| Compound | Space group | System | experiment | Functional | Remark | Result |
|---|---|---|---|---|---|---|
| In2GaAlP4 | P-4m2 | -1% biaxial strain in the (001) plane | unstrained Al0.25Ga0.25In0.5P (alloy, F-43m): band gap = 2.25 eV (disordered alloy, at direct-indirect crossover composition) | HSE06@PBE | - | computed electronic band gap 2.10 eV |
| WCo3PtNi3 | P-4m2 | - | - | MACE-MPA-0 (machine-learned potential) | - | wavenumber of the lowest-lying optical phonon at the Brillouin zone centre (negative if imaginary) 98.99 cm⁻¹ |
| CaZrIn3Sn3 | P4mm | - | - | SevenNet-0 (machine-learned potential) | - | V/N 25.4 Å^3/atom |
| YScSi2O7 | C2 | - | - | MACE-MPA-0 (machine-learned potential) | - | E_f -3.37 eV atom⁻¹ |
| BaMn2Sb2 | I4/mmm | - | ordered moment = 3.83 μB (tetragonal ThCr2Si2-type, single crystal, for Mn, 6 K, single-crystal neutron diffraction) | PBEsol | - | largest single-site spin moment (m_max) 3.512 μ_B |
| Co4N | Pm-3m | - | - | r2SCAN | doubtful: it includes the strain energy of another functional's geometry | E_f 0.04 eV atom⁻¹ |
| FeNiB2 | Amm2 | - | - | PBEsol | - | electronic DOS in a window of about ±0.2 eV centered on the Fermi energy 0.420 states/eV per atom; average band velocity magnitude at EF 3.244 10⁵ m/s; degree of spin polarisation around EF 6.23 %; largest single-site spin moment (m_max) 1.148 μ_B |
| CuTe | - | nanosheet | - | PBEsol | doubtful | electronic DOS in a window of about ±0.2 eV centered on the Fermi energy 0.304 states/eV per atom |